| compound | space group | case | method | remark | result | lab value |
|---|---|---|---|---|---|---|
| zinc-blende ZnS (110) surface | - | 17.1 Å thin film | PET-MAD-S 1.6 (machine-learned potential) | - | surface energy γ 0.54 J m-2 | - |
| InAs | Pa-3 | (001) surface, 3.8 Å film | HSE03 | - | computed bandgap energy 2.19 eV | bulk InAs (F-43m): band gap 0.35 eV (298 K) |
| SnCSi₆ | Pm | - | PET-OMat-S (machine-learned potential) | - | volume per atom 18.8 Å³/atom | - |
| NbAlMo (112̄0) surface | P3m1 | 11.3 Å thin film | revPBE | - | DOS within ~0.2 eV of EF 0.735 states/eV per atom | - |
| 3R-CuInO₂ (112̄0) surface | - | 5.0 Å thin film | HSE06+D3(BJ) | - | computed smallest direct gap 1.360 eV | - |
| HfGeSi₄N₈ | Pm | - | PBE | doubtful: the cell and its end members may not have kept one structure | mixing enthalpy with respect to Pm GeSi₂N₄ and Pm HfSi₂N₄ 19.67 meV/atom | - |
| AlIn₅N₂As₃Sb | P1 | - | PBEsol | doubtful: it includes the strain energy of another functional's geometry | formation energy from the elements -0.06 eV per atom | - |
| double perovskite Sr₂CuTeO₆ | - | - | PBEsol+D3 | - | maximum atom-resolved spin moment 0.600 μ_B | ordered moment 0.69 μB (tetragonal double perovskite, powder, for Cu, 1.5 K, neutron diffraction) |
| Co | Fm-3m | Ni substituting for Co, 12.5% Ni | PBE | - | DOS within ~0.4 eV of EF 1.136 states/eV per atom; near-EF spin polarization -69.54 %; total spin moment per cell 12.03 μ_B; maximum atom-resolved spin moment 1.656 μ_B | - |
| InGaAl₄B₂P₈ | Pm | - | PBE | - | D_calc 3.086 g/cm3; average nearest-neighbor distance 2.214 Å; lattice parameter a 7.536 Å; lattice parameter b 3.731 Å; c lattice constant 10.76 Å; interaxial angle β in the conventional cell 90.14 degrees | - |
| zinc-blende CdS (110) surface | - | 6.3 Å thin film | LDA | doubtful: it includes the strain energy of another functional's geometry | surface energy γ 0.54 J m-2 | - |
| TaWS2Se2 | P-6m2 | - | PBE | doubtful | DOS within ~0.4 eV of EF 0.378 states/eV per atom | - |
| Al₅P₄As | Cm | neutral P-on-Al antisite defect (P_Al) (next to 2 As and 2 P), relative to the pure elements, supercell of 30 atoms | PBE+D3 | doubtful: it includes the strain energy of another functional's geometry | ΔEf 2.74 eV | - |
| Ni₂GaSb (100) surface | Pmn2₁ | 3.7 Å thin film | PBEsol | - | DOS within ~0.2 eV of EF 0.695 states/eV per atom | - |
| Al₂CS (112̄0) surface | R3m | 5.2 Å thin film | PBE | - | surface energy γ 1.30 J m-2 | - |
| TaNbN₂ | P6̄m2 | - | LDA | - | DOS within ~0.2 eV of EF 0.086 states/eV per atom | - |